GGA-PBEsol predicts that HfSi5C6 (space group R3) (+3% biaxial strain in the (0001) plane, other dimensions held) has a minimum optical phonon frequency ω_min at the Γ point (imaginary modes negative) of 114.1 cm⁻¹, an average high-frequency dielectric constant of 8.904, a direction-averaged n(0) of 2.984 and a signed birefringence (n_ε − n_ω) of 0.078.
r²SCAN predicts that Mg2Zr2Cd (space group I4/mmm) (on the lattice of Mg2Zr2Zn) has a density of electronic states g(E) within roughly 0.2 eV on either side of the Fermi level of 0.775 states/eV per atom.
LDA+SOC gives tetragonal HfInS (space group P4/nmm, tetragonal) a density of electronic states g(E) within roughly 0.2 eV on either side of the Fermi level of 0.397 states/eV per atom.
PET-MAD-S 1.6 (machine-learned potential) gives tetragonal AgBiIn2S2 (space group I-4m2, tetragonal) an elastic modulus C44 of 14.01 GPa, a Poisson's ratio from the Hill-averaged bulk and shear moduli of 0.378, a longitudinal wave velocity of the polycrystalline aggregate of 3.289 km/s, a polycrystalline transverse sound velocity of 1.458 km/s and a Debye temperature derived from elastic moduli of 159.9 K.
Measurements on unstrained GePtZr (Pnma) find a volume of 16.91 Å³/atom (295 K, diffraction). r2SCAN-L gives cubic GePtZr (space group F-43m, cubic) (-1.5% biaxial strain in the (001) plane) an average volume per atom of 19.6 A^3/atom.
GGA-PBEsol predicts that tetragonal LiRbS (space group P4/nmm, tetragonal) has an elastic modulus C13 of 17.95 GPa, an elastic modulus C33 of 39.09 GPa, an elastic modulus C44 of 13.66 GPa, a Poisson's ratio from the Hill-averaged bulk and shear moduli of 0.244, a longitudinal wave velocity of the polycrystalline aggregate of 4.054 km/s and a polycrystalline transverse sound velocity of 2.360 km/s.
HSE gives monoclinic Cd2PbRb2Se4 (space group C2/m, monoclinic) (+3% uniaxial strain along [010], other dimensions held) a calculated lowest direct bandgap of 2.689 eV.
DD-r2SCANH predicts that monoclinic CdMgS2SeZn (space group C2, monoclinic) has a calculated energy gap of 3.37 eV.
r²SCAN gives rhombohedral Ag2Au3Sn (space group R32, rhombohedral) a crystal density of 14.01 g/cm^3, a nearest-neighbor distance averaged over all atoms of 2.926 angstrom, an a-axis lattice constant of 5.129 angstrom, a unit-cell edge length c of 14.44 angstrom and a ⟨d_NN⟩ (Ag site, 6-fold coordination) of 2.947 angstrom.
r2SCAN+D4 gives tetragonal KNaSe (space group P4/nmm, tetragonal) a m_e* of 0.27 m₀.
PET-OMAD-S (machine-learned potential) gives hexagonal STe2Zn3 (space group P63mc, hexagonal) a bulk modulus of 55 GPa.
r²SCAN predicts that trigonal C6Hf3NbTa2 (space group P-3m1, trigonal) has a crystal density of 12.51 g/cm^3, a nearest-neighbor distance averaged over all atoms of 2.258 angstrom, an a-axis lattice constant of 3.212 angstrom, a unit-cell edge length c of 15.79 angstrom and a ⟨d_NN⟩ (Hf site, 6-fold coordination) of 2.301 angstrom.
LDA gives rhombohedral VSe2 (vanadium diselenide) (space group R3m, rhombohedral) (at 1 GPa) a net spin moment of 0.16 μB per atom.
r²SCAN predicts that VSi5C6 (space group P3m1) has a heat of formation of -0.24 eV per atom.
GGA-PBEsol gives monoclinic C2F4GaLu3 (space group Cm, monoclinic) a m_e* of 0.99 m₀.
HSE predicts that trigonal ordered BeCd0.5Zn1.5Te3 (space group P3m1, trigonal) has a m_e* of 0.15 m₀.
Experimentally, CaSnO3 (orthorhombic, Pnma) has a longitudinal speed of sound of 6.97 km/s (polycrystal) and a transverse speed of sound of 4.02 km/s (polycrystal). GGA-PBEsol gives cubic perovskite calcium stannate a Poisson's ratio from the Hill-averaged bulk and shear moduli of 0.270, a longitudinal wave velocity of the polycrystalline aggregate of 7.272 km/s, a polycrystalline transverse sound velocity of 4.080 km/s and a Debye temperature derived from elastic moduli of 574.5 K.
MGGAC predicts that LaLuSi2O7 (space group C2) has a m_e* of 0.60 m₀.
M05 predicts that tetragonal Al2As2InP (space group I-4m2, tetragonal) (-3% uniaxial strain along [110], other dimensions held) has a calculated energy gap of 2.81 eV.
HSE predicts that cubic O8TiZn6 (space group Fm-3m, cubic) (+1.5% uniaxial strain along [111], other dimensions held) has a calculated energy gap of 3.21 eV.
GGA-PBEsol gives trigonal C3Hf4TaV (space group P3m1, trigonal) (on the lattice of TaNb4VC3) a nearest-neighbor distance averaged over all atoms of 2.151 angstrom and a ⟨d_NN⟩ (Hf site, 3-fold coordination) of 2.206 angstrom.
DSH predicts that cubic H6Rb3Rh (space group Fm-3m, cubic) has a calculated lowest direct bandgap of 6.331 eV.
GGA-PBEsol gives InAl4P4As (space group R3m) a bulk modulus of 79 GPa.
AM05 predicts that trigonal ordered Ga0.75Al0.25P0.25As0.75 (space group P3m1, trigonal) (+2% biaxial strain in the (0001) plane, other dimensions held) has a calculated lowest direct bandgap of 0.622 eV.